When AuCd4In2Ir (P-6m2, No. 187) is calculated with LDA (remark: doubtful: it includes the strain energy of another functional's geometry), the ΔE_f is -0.1 eV atom⁻¹.
We ran rVV10 on C6H9AlF3NO (P2_1/c, No. 14) (remark: doubtful: two programs disagree under rVV10) and found that its cell volume per atom is 10 A^3/atom.
We ran SOGGA on In2N4ScY (Pmm2, No. 25) and found that its cell volume per atom is 16 A^3/atom.
When Lu2Mg2O5 (P6_3/mmc, No. 194) is calculated with SCAN (remark: doubtful: it includes the strain energy of another functional's geometry), the ΔE_f is -3.3 eV atom⁻¹.
We ran r2SCAN on BaPbTiNbO6 (I4/mmm) (at 4.5 GPa) and found that its cell volume per atom is 13 A^3/atom.
We ran GLLB-SC on Pb3STe2 (Immm, No. 71) (under biaxial strain of -1.5% in the (010) plane) (remark: doubtful) and found that its hole effective mass m_h* harmonically averaged over directions is 0.142 m₀.
When MnCo2Al (Fm-3m) is calculated with r2SCAN, the magnetization M is 1.0 Bohr magnetons per atom. When it is measured, the saturation moment per atom is 1.01 μB (bulk).
When CdCrGa2Rh4 (P4/mmm, No. 123) is calculated with r2SCAN (remark: doubtful: the average over energy may be far from the value at the Fermi level itself, and can even change the other way), the density of states within about 0.4 eV of the Fermi energy is 0.430 states/eV per atom.
When Ag2GePbS3Se (P2_1, No. 4) is calculated with PBEsol, the ΔE_f is -0.3 eV atom⁻¹.
When Cs2PdTe2 (Immm, No. 71) is calculated with HSE06, the calculated minimum direct band gap is 2.039 eV.
When CuAu5In2 (Pmm2) (-2% biaxial strain in the (010) plane) is calculated with MACE-MPA-0 (machine-learned potential), the cell volume per atom is 18 A^3/atom.
When zeta-Fe2N-type CV2 (at 5 GPa) is calculated with vdW-DF-C09, the density of states within about 0.4 eV of the Fermi energy is 0.640 states/eV per atom.
When AlC2OTi4 (P-6m2, No. 187) is calculated with MACE-MPA-0 (machine-learned potential), the modulus of rigidity (Hill average) is 88.24 GPa, the VRH Young's modulus is 221.0 GPa, the elastic constant C11 is 290.3 GPa, the elastic constant C12 is 88.65 GPa, the elastic constant C13 is 72.50 GPa and the elastic constant C33 is 291.4 GPa.
We ran MACE-MPA-0 (machine-learned potential) on Mn4FePtPd4 (P4mm) (on the lattice of Mn4FePtNi4) and found that its elastic constant C44 is 162.8 GPa, its Poisson's ratio (Voigt–Reuss–Hill average) is 0.352, its longitudinal wave velocity of the polycrystalline aggregate is 4.633 km s⁻¹, its polycrystalline shear wave velocity is 2.216 km s⁻¹ and its θ_D^el is 317.7 K.
We ran PBEsol on AuLaPb (P6_3mc, No. 186) and found that its modulus of rigidity (Hill average) is 35.91 GPa, its VRH Young's modulus is 92.27 GPa, its elastic constant C11 is 130.2 GPa, its elastic constant C12 is 72.05 GPa, its elastic constant C13 is 42.26 GPa and its elastic constant C33 is 91.26 GPa.
We ran PBEsol on BNi2Pd4Ti2 (I4/mmm, No. 139) and found that its cell volume per atom is 13 A^3/atom.
We ran r2SCAN on SeSnTe (Pmn2_1, No. 31) and found that its modulus of rigidity (Hill average) is 10.76 GPa, its VRH Young's modulus is 28.53 GPa, its Poisson's ratio (Voigt–Reuss–Hill average) is 0.326, its longitudinal wave velocity of the polycrystalline aggregate is 2.718 km s⁻¹, its polycrystalline shear wave velocity is 1.380 km s⁻¹ and its θ_D^el is 145.2 K.
We ran TPSS on KHgF3 (Pm-3m) and found that its cell volume per atom is 19 A^3/atom. In experiments on KHgF3 (Cmmm), the volume is 17.15 Å³/atom (diffraction).
We ran r2SCAN on NiSi2TiV2 (R-3m, No. 166) (under biaxial strain of -3% in the (0001) plane) and found that its strain-induced change in total energy is 14.35 meV atom⁻¹ and its average in-plane normal stress (+ tensile, − compressive) is -4.613 GPa.
We ran HSE06+D3 on C8H12S4 (P-1) (at 3 GPa) and found that its calculated minimum direct band gap is 2.618 eV.
We ran MACE-MPA-0 (machine-learned potential) on HfZrTaS6 (P3m1) (remark: doubtful: it includes the strain energy of another functional's geometry) and found that its ΔE_f is -1.3 eV atom⁻¹.
We ran r2SCAN on BiTi7 (I4/mmm, No. 139) (under biaxial strain of -3% in the (110) plane) and found that its a-axis length is 4.052 Å, its c is 16.95 Å, its calculated density is 6.497 g/cm3, its average nearest-neighbour interatomic distance is 2.796 Å, its shortest Bi–X distance (X in the first shell) is 2.796 Å and its d_max from Bi to its first coordination shell is 3.025 Å.
When Co3AgCu3 (Imm2) is calculated with EAM (force field), the B_0 is 130 GPa.
We ran rev-vdW-DF2 on YClAt2 (R3m) and found that its electron effective mass is 0.61 m₀.
When Cs3AuGe4 (Pmmn) is calculated with r2SCAN, the cell volume per atom is 37 A^3/atom. In experiments on it, the volume is 35.69 Å³/atom (diffraction).
We ran PBEsol on La5P4Sb (R-3m) and found that its calculated energy gap is 0.0 eV.
When Mn2PtSc3 (P4/mmm, No. 123) is calculated with MACE-MPA-0 (machine-learned potential) (remark: without LO-TO splitting), the top zone-centre optical mode is 208 cm^-1.
When BCSi2Zr6 (C2/m, No. 12) is calculated with PET-OMat-S (machine-learned potential), the cell volume per atom is 18 A^3/atom.
We ran PBEsol on Pt5SbSc (P4/mmm, No. 123) and found that its ΔE_f is -0.8 eV atom⁻¹.
We ran HSE06 on PdNiSn2 (P4mm) (+3% biaxial strain in the (001) plane) and found that its density of states within about 0.2 eV of the Fermi energy is 0.275 states/eV per atom and its Fermi velocity averaged over the Fermi surface is 8.219 10⁵ m/s.
When Ca2GeS4 (P2_1/m, No. 11) (-2.4% strain applied along the [001] axis) is calculated with PBEsol, the strain-induced change in total energy is 3.088 meV atom⁻¹ and the σ_uniaxial (tensile > 0) is -1.772 GPa.
When Hg3Se4Te2Zn3 (Cm, No. 8) ((100) in-plane biaxial strain of +1.6%, no out-of-plane cell relaxation) is calculated with Stillinger-Weber (force field), the strain-induced change in total energy is 5.410 meV atom⁻¹ and the average in-plane normal stress (+ tensile, − compressive) is 1.931 GPa.